## TlCl [Pm-3m]
revTPSS results
remark: without LO-TO splitting
highest Γ-point phonon frequency: 60 cm⁻¹
experimental value: zone-centre TO phonon = 63.2 cm⁻¹

## trigonal bismuth telluroiodide (BiTeI) [P3m1, no. 156]
vdW-DF3-opt2 results
remark: without LO-TO splitting
highest Γ-point phonon frequency: 148 cm⁻¹
experimental value: highest zone-centre phonon = 150 cm⁻¹ (trigonal layered ambient-pressure phase, single crystal, polarised Raman spectroscopy)

## trippkeite (copper(II) metaarsenite)
r²SCAN results
remark: without LO-TO splitting
highest Γ-point phonon frequency: 784 cm⁻¹
experimental value: highest zone-centre phonon = 810 cm⁻¹ (micro-Raman)

## monoclinic manganese tungstate (MnWO4) [P2/c, no. 13]
vdW-DF3-opt2 results
remark: without LO-TO splitting
highest Γ-point phonon frequency: 782 cm⁻¹
experimental value: highest zone-centre phonon = 885 cm⁻¹ (wolframite, 298 K, highest Raman-active mode, Ag; infrared modes not listed, Raman spectroscopy)

## pyrochlore yttrium dititanate
PBE0 results
remark: without LO-TO splitting
highest Γ-point phonon frequency: 803 cm⁻¹

## monoclinic KEuGeS4 [P2_1, no. 4]
PBEsol, harmonic, on the crystal relaxed again in that results
remark: without LO-TO splitting
highest Γ-point phonon frequency: 401 cm⁻¹

## gamma-copper(I) bromide [F-43m, no. 216]
GGA-PBEsol results
remark: without LO-TO splitting
highest Γ-point phonon frequency: 144 cm⁻¹
experimental value: highest zone-centre phonon = 138 cm⁻¹ (single crystal, 80 K, Raman)

## zircon-type yttrium phosphate
LAK results
remark: without LO-TO splitting
highest Γ-point phonon frequency: 1053 cm⁻¹
experimental value: highest zone-centre phonon = 1058 cm⁻¹ (Raman)

## rutile-type manganese(II) fluoride
r2SCAN0 results
remark: without LO-TO splitting
highest Γ-point phonon frequency: 492 cm⁻¹
experimental value: highest zone-centre phonon = 476 cm⁻¹ (rutile, single crystal, 298 K, B2g, highest Raman-active mode; infrared modes not listed, Raman scattering)

## calcite-type iron borate
rev-vdW-DF2 results
remark: without LO-TO splitting
highest Γ-point phonon frequency: 1157 cm⁻¹

## zinc-blende GaN [F-43m]
r²SCAN results
remark: without LO-TO splitting
highest Γ-point phonon frequency: 546 cm⁻¹
experimental value: highest zone-centre phonon = 552 cm⁻¹

## rock-salt CoO [Fm-3m]
AM05 results
remark: without LO-TO splitting
highest Γ-point phonon frequency: 358 cm⁻¹
experimental value: highest zone-centre phonon = 335.7 cm⁻¹ (rocksalt, paramagnetic, single crystal, 295 K, infrared reflectivity)

## CsCl-type CsI [Pm-3m]
PET-OMat, harmonic, on a structure that the potential relaxed and DFT didn't results
remark: without LO-TO splitting
highest Γ-point phonon frequency: 46 cm⁻¹
experimental value: highest zone-centre phonon = 63.7 cm⁻¹ (give or take 1.7)

## xenotime thulium phosphate
vdW-DF2 results
remark: without LO-TO splitting
highest Γ-point phonon frequency: 972 cm⁻¹
experimental value: highest zone-centre phonon = 1061 cm⁻¹ (295 K, micro-Raman)

## olivine lithium nickel phosphate
r²SCAN results
remark: without LO-TO splitting
highest Γ-point phonon frequency: 1134 cm⁻¹

## c-zirconia
rev-vdW-DF2 results
remark: without LO-TO splitting
highest Γ-point phonon frequency: 563 cm⁻¹
experimental value: ZrO2 (monoclinic, P21/c): highest zone-centre phonon = 753 cm⁻¹ (powder, Raman spectroscopy)

## rutile zinc fluoride
MS2 results
remark: without LO-TO splitting
highest Γ-point phonon frequency: 510 cm⁻¹
experimental value: highest zone-centre phonon = 522 cm⁻¹ (rutile, single crystal, B2g mode)

## gamma-CuI [F-43m]
AM05 results
remark: without LO-TO splitting
highest Γ-point phonon frequency: 137 cm⁻¹
experimental value: highest zone-centre phonon = 126 cm⁻¹ (300 K, inelastic neutron scattering)

## rock-salt EuS [Fm-3m]
PET-OMat, harmonic, on a structure that the potential relaxed and DFT didn't results
remark: without LO-TO splitting
highest Γ-point phonon frequency: 190 cm⁻¹
experimental value: zone-centre TO phonon = 186.5 cm⁻¹ (cubic, 2 K, IR measurement)

## cubic lead fluoride
PBE+D3 results
remark: without LO-TO splitting
highest Γ-point phonon frequency: 245 cm⁻¹
experimental value: highest zone-centre phonon = 257 cm⁻¹ (300 K, Raman scattering)

## ceria (CeO2) [Fm-3m, no. 225]
PBE+D3 results
remark: without LO-TO splitting
highest Γ-point phonon frequency: 429 cm⁻¹
experimental value: highest zone-centre phonon = 462 cm⁻¹ (cubic fluorite, powder, Raman spectroscopy)

## hexagonal close-packed magnesium
revPBE results
remark: without LO-TO splitting
highest Γ-point phonon frequency: 244 cm⁻¹
experimental value: highest zone-centre phonon = 7.23 THz (hcp, 290 K, Γ3+ mode, from force-constant fit to measured phonon data)

## trigonal platinum diselenide (PtSe2) [P-3m1, no. 164]
SCAN results
remark: without LO-TO splitting
highest Γ-point phonon frequency: 233 cm⁻¹

## B1 chromium nitride
r2SCANh results
remark: without LO-TO splitting
highest Γ-point phonon frequency: 397 cm⁻¹
experimental value: CrN (Fm-3m): highest zone-centre phonon = 403 cm⁻¹ (film, 300 K, far-infrared ellipsometry)

## skutterudite CoAs3 [Im-3]
vdW-DF2 results
remark: without LO-TO splitting
highest Γ-point phonon frequency: 256 cm⁻¹

## tetragonal bismuth oxychloride
r2SCAN+D3 results
remark: without LO-TO splitting
highest Γ-point phonon frequency: 488 cm⁻¹

## KLuW2O8 [C2/c]
rVV10 results
remark: without LO-TO splitting
highest Γ-point phonon frequency: 893 cm⁻¹

## orthorhombic lithium metagermanate (Li2GeO3) [Cmc2_1, no. 36]
B3LYP results
remark: without LO-TO splitting
highest Γ-point phonon frequency: 797 cm⁻¹

## α-sodium iridate
GGA-PBEsol results
remark: without LO-TO splitting
highest Γ-point phonon frequency: 543 cm⁻¹

## scheelite-type CaMoO4 [I41/a]
revTPSS results
remark: without LO-TO splitting
highest Γ-point phonon frequency: 869 cm⁻¹
experimental value: highest zone-centre phonon = 877 cm⁻¹ (Raman spectroscopy)

## trigonal rubidium iron molybdate (RbFeMo2O8) [P-3m1, no. 164]
LAK results
remark: without LO-TO splitting
highest Γ-point phonon frequency: 966 cm⁻¹

## cubic BAs [F-43m]
PBEsol, harmonic, on the crystal relaxed again in that results
remark: without LO-TO splitting
highest Γ-point phonon frequency: 690 cm⁻¹
experimental value: highest zone-centre phonon = 697.7 cm⁻¹ (zinc blende, single crystal, Raman spectroscopy)